| Crystal | Space group | Case | Functional | Remark | Largest spin moment on one atom [μB] | lab value |
|---|---|---|---|---|---|---|
| Co2TiO4 | Imma | - | r2SCAN+rVV10 | not the ground state | 2.629 | Co2TiO4 (alloy, Fd-3m): ordered moment 2.11 μB (for Co, 1.6 K, neutron powder diffraction) |
| α-MoNiO4 | - | - | DFT (r2SCAN) | - | 1.649 | ordered moment 1.62 μB (for Ni, 1.5 K, neutron powder diffraction) |
| GeCr2VSeS5 | No. 1 | - | hybrid DFT (HSE06) | - | 2.985 | - |
| LaMnO3 | Pnma | - | r2SCAN+rVV10 | - | 3.546 | ordered moment 3.9 μB (perovskite, for Mn) |
| Ba3FeRuO8 | R3m | - | hybrid DFT (HSE06) | - | 3.471 | - |
| murdochite-type MnMg6O8 | - | - | TM | - | 2.752 | - |
| VHfTaO6 | P42nm | (100) surface, 4.7 Å film | DFT-PBEsol | - | 1.386 | - |
| CoMn2O6 | - | sheet | DFT (r2SCAN) | - | 2.688 | - |
| Mn2YPN(1 0 0) | No. 63 | 3.6 Å thick film | hybrid DFT (HSE06) | - | 3.994 | - |
| Na2SVO4F3 | P-1 | - | DFT-PBEsol | - | 1.609 | - |
| FeBaS2O8 | No. 147 | - | r2SCAN+rVV10 | - | 3.592 | - |
| Mo2VCsO8 | - | (10-10) film, ~15 Å thick | HISS | - | 1.575 | - |
| Ir5MnV4 | No. 123 | - | DFT-PBEsol | doubtful | 1.035 | - |
| FeAl | Pm-3m | - | DFT (r2SCAN) | - | 0.867 | ordered moment 0 μB (for Fe) |
| ErSeO3Cl | Pnma | (010) surface, 3.5 Å film | HSEsol | - | 2.947 | - |
| MgLa2IrO6 | P21/c | (010) surface, 8.4 Å film | hybrid DFT (HSE06) | - | 0.553 | - |
| M-type TaGdO4(0 1 0) | No. 15 | 11.0 Å thick film | DFT (r2SCAN) | - | 6.928 | - |
| KHoS2 | R-3m | (11-20) surface, 4.0 Å film | DFT (r2SCAN) | not the ground state | 3.955 | - |
| Zr6MnS2 | P31m | neutral Mn-on-S antisite, 27-atom cell | HISS | - | 4.301 | - |
| Mn2FeNi | I-4m2 | - | DFT-PBEsol | doubtful: a reported test of magnetic order or of stability may not show what is said of it | 2.005 | - |
| NiTaO4 | I41md | (110) surface, 9.3 Å film | N12-SX | - | 0.929 | - |
| tetragonal ADA (H6AsNO4) | - | point defect Si_As, 1 out of 4 | hybrid DFT (HSE06) | doubtful: the cell's symmetry or starting geometry may have kept it from a lower structure | 0.211 | - |
| MnNaRb2H6 | No. 164 | point defect V_Mn (q = 0), cell size N_atoms = 60 | DFT (r2SCAN) | doubtful: differences from other cells or methods may come from unequal k-meshes, smearings or other settings | 2.570 | - |
| Mn2GeI6 | No. 162 | sheet, 2 layers thick | DFT (r2SCAN) | not the ground state | 4.632 | - |
| VMg2O3 | No. 71 | - | r2SCAN+rVV10 | - | 2.270 | - |
| V2MnBaK2O8 | No. 164 | - | vdW-DF | - | 4.436 | - |
| infinite-layer CuSrO2 | - | point defect Ni_Cu, 1 out of 8 | HSE12s | - | 0.762 | - |
| MoZr2O6 | No. 12 | - | hybrid DFT (HSE06) | - | 1.777 | - |
| AuCoF6 | - | sheet | LDA+U | - | 3.013 | - |
| Eu2OI2 | No. 72 | - | DFT (r2SCAN) | - | 6.569 | - |
| CmCl3(10-10) | No. 176 | 19.1 Å thick film | DFT-PBEsol | - | 6.676 | - |
| CrPO5 | No. 85 | sheet, 1 ML | rVV10 | - | 0.785 | - |